Calculated properties

[LDA] NiGaZn2 [P4/mmm, tetragonal]: N(E) within ~0.2 eV of E_F = 0.345 states/eV per atom, ⟨v_F⟩ = 7.933 10⁵ m/s
[MACE-MPA-0 (machine-learned potential)] Hf5NbC6 [C2/m, monoclinic]: K_0 = 293 GPa
[PBEsol] LaYAl2O6 [P4/mmm], +0.8% uniaxial strain along [001]: strain energy = 0.577 meV atom⁻¹, uniaxial stress σ (positive in tension) = 2.456 GPa
[PBE] ordered Sc0.5Al0.5N [I41/amd, tetragonal]: energy relative to the R-3m phase = 41.66 meV atom⁻¹
[PBE] HfTiN [Pmn21, orthorhombic], +1.2% uniaxial strain along [010]: longest Hf bond length in the first coordination shell = 2.238 Å, average lateral strain = -0.485 %
[LDA] CoCu2 [I4/mmm]: total magnetic moment per atom = 0.52 μB per atom
[rev-vdW-DF2] ordered WS1.5Te0.5 [P3m1, trigonal]: cell parameter a = 3.256 Å, lattice parameter c = 12.82 Å, volumetric mass density = 8.348 g/cc, mean nearest-neighbour distance = 2.476 Å, distance from tellurium to the closest atom in its first coordination shell = 2.716 Å, longest Te bond length in the first coordination shell = 2.716 Å
[PBEsol] DyNi2Si2 [I4/mmm, tetragonal]: mean atomic volume = 14.5 Å³/atom
[PBEsol] Ba2TiSnO6 [Fm-3m, cubic], +0.8% biaxial strain in the (001) plane: volumetric mass density = 6.657 g/cc, mean nearest-neighbour distance = 2.163 Å, distance from titanium to the closest atom in its first coordination shell = 1.959 Å, longest Ti bond length in the first coordination shell = 1.987 Å, strain perpendicular to the (001) plane = -0.523 %
[r2SCAN] CoCuInAl [P4mm, tetragonal]: total magnetic moment per atom = 0.18 μB per atom
[r2SCAN+rVV10] scheelite-type SrMoO4 [I41/a]: mean atomic volume = 14.4 Å³/atom [observed: volume = 14.64 Å³/atom (298 K, diffraction)]
[PBEsol] LiYAgP2 [Pmmm], -2% uniaxial strain along [010] (remark: doubtful): lattice parameter c = 5.628 Å, distance from phosphorus to the closest atom in its first coordination shell = 2.239 Å, longest P bond length in the first coordination shell = 2.239 Å
[Stillinger-Weber (force field)] zinc telluride (ZnTe) [P63mc, hexagonal] (remark: without LO-TO splitting): ω_max(Γ) = 280 1/cm [observed: ZnTe (zinc blende, F-43m): highest zone-centre phonon = 177 cm⁻¹ (single crystal, 300 K, off-resonance Raman)]
[r2SCAN] CuPt-ordered Ga0.5Al0.5As (remark: without LO-TO splitting): ω_max(Γ) = 364 1/cm
[PW91] ordered CdSe0.25Te0.75 [Cm, monoclinic], +1.2% biaxial strain in the (100) plane: mean atomic volume = 35.1 Å³/atom
[vdW-DF-cx] Cd5Hg3Te8 [Pm], Pm order with 50% unlike pairs (remark: doubtful: it includes the strain energy of another functional's geometry): energy measured from that of the Pm ordering with an unlike-pair fraction of 33% = 0.483 meV atom⁻¹